Calculated properties

Within r2SCAN meta-GGA, orthorhombic dicobalt silicide is found to have a formation energy of -0.32 eV per atom. In experiments on it, the formation enthalpy is -27.6 kcal/mol (Co2Si type, orthorhombic).
triclinic Cd8Ga7SbP8S8 (P1) was studied in r2SCAN meta-GGA, where its electronic permittivity by r2SCAN equals 8.22.
rhombohedral HfNb2C2 (R-3m) was studied in r2SCAN+rVV10, where its formation energy equals -0.81 eV per atom.
Within a fit to the RPA's screening (on r2SCAN's bands), K4Hf5O12 (P-3m1) is found to have an inverse range of the screening of 1.41 Å⁻¹.
rhombohedral Na8Si7O18 (R-3m) was studied in r2SCAN+rVV10, where its formation energy equals -2.71 eV per atom.
Within r2SCAN+rVV10, KAg3TiTe4 (P-43m) is found to have a net magnetic moment of 0.00 μB per atom.
orthorhombic BiCuPtS3 (P212121) was studied in r2SCAN+rVV10, where its volume equals 19.8 Å³ per atom. Experiment gives it a volume of 20.32 Å³/atom (diffraction).
Within r2SCAN+rVV10, orthorhombic SrSn2O3 (Pcca) is found to have a volume of 22.4 Å³ per atom.
A neutral Se vacancy in TbBiSe3 (Pnma) was studied in r2SCAN+rVV10 (remark: 4f moments left out), where its change of the net moment by a vacancy equals 0.00 μB.
Within r2SCAN+rVV10, tetragonal DySe2 (dysprosium diselenide) (P4/nmm) is found to have a density of 7.91 g/cm³, an energy above competing phases of 27 meV/atom and a states at Fermi level of 0.13 per eV per atom.
tetragonal Ti5In2Al (I4/mcm) was studied in r2SCAN+rVV10, where its volume equals 18.0 Å³ per atom.
Within HSE06 hybrid DFT, orthorhombic KCu2NbSe4 (Ama2) is found to have a theoretical least direct gap of 2.25 eV and a theoretical band gap with spin-orbit coupling of 2.22 eV.
tetragonal Ti4TaGe3 (I4/mcm) was studied in r2SCAN meta-GGA, where its density equals 7.60 g/cm³, its energy above competing phases equals 23 meV/atom, its cohesive energy equals 5.45 eV/atom and its states at Fermi level equals 0.67 per eV per atom.
Within r2SCAN+rVV10, monoclinic Li3GdBr6 (C2) is found to have a volume of 25.9 Å³ per atom.
Within r2SCAN+rVV10, the orthorhombic Ba4In6O13(100) surface (Iba2) is found to have a semilocal electron affinity of 4.62 eV and a semilocal ionisation energy of 5.45 eV.
tetragonal ThZn3Ga (I4mm) was studied in r2SCAN meta-GGA, where its net magnetic moment equals 0.00 μB per atom.
monoclinic Cu3Ga3Te4Se2 (C2) was studied in HSE06 hybrid DFT, where its theoretical band gap equals 1.25 eV.
rhombohedral Fe6AlGe (R-3m) was studied in r2SCAN meta-GGA, where its surface energy of the lowest termination of the easiest face equals 1.09 J/m² and its work function of the lowest termination of the easiest face equals 4.77 eV.
Within r2SCAN meta-GGA, cubic Al3TiN4 (Pm-3m) is found to have a formation energy of -1.42 eV per atom.
tetragonal Sm8RhPd7Sb16 (I-4m2) was studied in r2SCAN meta-GGA, where its density equals 8.58 g/cm³, its energy above competing phases equals 65 meV/atom and its states at Fermi level equals 0.63 per eV per atom.
the trigonal InSb2Se3(0001) surface (P-3m1) was studied in the study of adsorption in HSE06+D4 (starting from r2SCAN+rVV10's structures), where its adsorption energy of O by HSE06+D4 equals 2.54 eV, its adsorption energy of S by HSE06+D4 equals 1.54 eV and its adsorption energy of O less that of S by HSE06+D4 equals 0.997 eV.
Within r2SCAN meta-GGA, orthorhombic Na2AgSb (Cmcm) is found to have a volume of 26.1 Å³ per atom. In experiments on it, the volume is 26.50 Å³/atom (diffraction).
trigonal ErAl2Si2 (P-3m1) was studied in GGA-PBEsol, where its bulk modulus equals 85 GPa.
Within HSE06 hybrid DFT, Tb3CuGeSe7 (P63) is found to have a formation energy of -1.47 eV per atom.